Computed values

crystal	space group	system	method	remark	result	experiment
In3GaSe3S	Cm	-1% biaxial strain in the (100) plane	r2SCAN+D3(BJ)	-	electron effective mass 0.15 m_e	-
ordered Sr$_{0.75}$Ca$_{0.25}$MgO$_2$	Pm	-	PBEsol	-	volume 12.8 Å³/atom	-
Br2 I2 K2 Te1	P4$_2$/mnm	-	HSE06	-	volume 42.2 Å³/atom	-
Au6 Bi1 Sn1	Pmm2	-	PBEsol	-	lowest optical phonon at the zone centre (negative if imaginary) 23.11 cm⁻¹	-
SrMn2N3	Cmcm	-	PET-OMat-S (machine-learned potential)	without LO-TO splitting	highest zone-center phonon 758 cm-1	-
Ag1 Cr1 Zr2	P4/mmm	-	PBEsol	-	density of states within about 0.2 eV of the Fermi level 1.024 states/eV per atom; mean Fermi velocity 3.063 10⁵ m/s; shear modulus (Hill average) 26.25 GPa; Young's modulus (Hill average) 73.56 GPa; elastic constant C11 187.4 GPa; elastic constant C12 90.99 GPa	-
Ca2 O6 Ta1 Zr1	R3	-	MACE-MPA-0 (machine-learned potential)	-	formation energy -3.19 eV/atom	-
Li6 Lu1 Se8	Fm$\bar{3}$m	-	PET-OMat-S (machine-learned potential)	-	formation energy -0.65 eV/atom	-
Re1 S2 Se1 Sn1 Te1	Cm	-3% biaxial strain parallel to (010)	HSE06	-	density of states within about 0.4 eV of the Fermi level 0.284 states/eV per atom	-
S6 Sn1 Ti1 Zr1	R$\bar{3}$	R$\bar{3}$-type order, 100% pairs of dissimilar atoms	LDA	-	electron effective mass 0.71 m_e	-
ordered W$_{0.5}$Mo$_{0.5}$S$_{1.5}$Se$_{0.5}$	-	freestanding sheet, uniaxially strained in-plane by +2%, normal to a shortest lattice vector, remaining dimensions unchanged	PET-OMat-S (machine-learned potential)	-	lowest optical phonon at the zone centre (negative if imaginary) 119.7 cm⁻¹	-
BaCa5O6	C2/m	on the lattice of BaSr5O6	HSE06	-	electron effective mass 0.36 m_e	-
C$_{10}$H$_6$S$_2$	P$\bar{1}$	at 4 gigapascals	HSE06+D3(BJ)	-	computed smallest direct gap 2.692 eV	-
Rh1 Ta1	Cmmm	-	PBEsol+SOC	doubtful: the average over energy may be far from the value at the Fermi level itself, and can even change the other way	density of states within about 0.2 eV of the Fermi level 0.829 states/eV per atom	-
AgNCO	P21/m	at 1.5 GPa	HSE06+D3	doubtful	hole mass (harmonic mean over directions) 1.441 m_e	-
Re3FePdNi3	P4mm	-	HSE06	-	computed band gap 0.00 eV	-
Ru6Ag6CuNi3	Fmm2	-	BEEF-vdW	doubtful: it includes the strain energy of another functional's geometry	formation energy 0.42 eV/atom	-
Cu1 Fe1 Pd6	P4/mmm	-	PBEsol	-	lowest optical phonon at the zone centre (negative if imaginary) 105.5 cm⁻¹	-
Cu1 Mn1 Sc2 Si4	Amm2	-1.2% biaxial strain parallel to (001)	PBEsol	-	density of states within about 0.2 eV of the Fermi level 0.520 states/eV per atom; energy relative to the unstrained cell 4.586 meV/atom; mean in-plane stress, positive in tension -4.180 GPa	-
wolframite-type ScTaO4	P2/c	-2.4% uniaxial strain along [010]	G0W0+BSE	-	binding energy of the lowest direct exciton 0.651 eV; refractive index at 589 nm with excitons 2.205	-
zircon-type ScVO4	I41/amd	-	AM05	-	computed band gap 2.64 eV	optical gap 3.49 eV (77 K, lowest band of the luminescence excitation spectrum)
ordered Zn$_{0.8}$Cd$_{0.2}$S$_{0.6}$Se$_{0.4}$	R3m	-	PBEsol	-	computed band gap 0.00 eV	-
C$_8$H$_{20}$AsLiO$_4$	C2/c	-	rVV10	-	magnetic moment 0.06 μB/atom	-
Nb1 O5 V1	Cc	uniaxially strained by +1% along [010]	r²SCAN	doubtful	electron effective mass 1.95 m_e	-